First-principles data

PdSe2 (palladium diselenide) in Pnnm, no. 58 by r²SCAN+D3(BJ) → mean atomic volume 20 A^3/atom [experiment: PdSe2 (Pbca): volume 21.20 Å³/atom (diffraction)]
C6H7FO3 in P1, no. 1, at a pressure of 4 GPa by HSE06+D3 → electron effective mass 1.86 m0
Si2CGe in Pmc21, no. 26, biaxial ε∥ = -1%, (100) plane by CHGNet 0.3.0 (machine-learned potential) (remark: doubtful: it relaxed to a cell whose proportions differ from the given one's by over 8%) → E_strain 1.566 meV atom⁻¹, mean in-plane stress σ∥ (positive = tensile) -1.640 GPa
Au8Ag in I4/mmm, no. 139 by PET-OMAD-S (machine-learned potential) → Hill shear modulus 22.12 GPa, Hill-averaged Young's modulus 63.30 GPa, single-crystal elastic constant C11 189.7 GPa, single-crystal elastic constant C12 128.4 GPa, single-crystal elastic constant C13 142.0 GPa, single-crystal elastic constant C33 172.7 GPa
V3SnGe5 in C2 by r²SCAN+D3(BJ)-ATM → electronic density of states near the Fermi level (within about 0.2 eV) 0.594 states/eV per atom
TiNiGe4 in F222 by DFT-HSE06 → softest optical mode frequency at q = 0 (negative if unstable) -52.09 cm⁻¹
ordered Mg0.5Zn0.5S in P-4m2, no. 115, biaxial ε∥ = +1.5%, (001) plane by DD-r²SCANH → theoretical E_gap 4.4 eV
Hf4NiPd7Pb4 in P-43m by r²SCAN+rVV10 → mean atomic volume 18 A^3/atom
Cu2Ag7 in P-31m, no. 162, at a pressure of 3 GPa by DFT-r2SCAN → lattice parameter along the a axis 4.883 Å, c 6.837 Å, ρ_calc 10.38 g cm⁻³, average distance from each atom to its closest neighbor 2.747 Å, minimum first-shell distance around Ag 2.745 Å, maximum distance from Ag to its first-shell neighbors 2.913 Å
Mn4PtPdNi2 in Cmmm, at 10 GPa by DFT-PBEsol → mean atomic volume 11 A^3/atom
orthorhombic perovskite potassium metaniobate by RS-DDH → theoretical smallest valence-to-conduction band gap at the same k-point 4.833 eV
SnSi2O6 in C222, no. 21 by MACE-MPA-0 (machine-learned potential) → formation enthalpy -2.5 eV per atom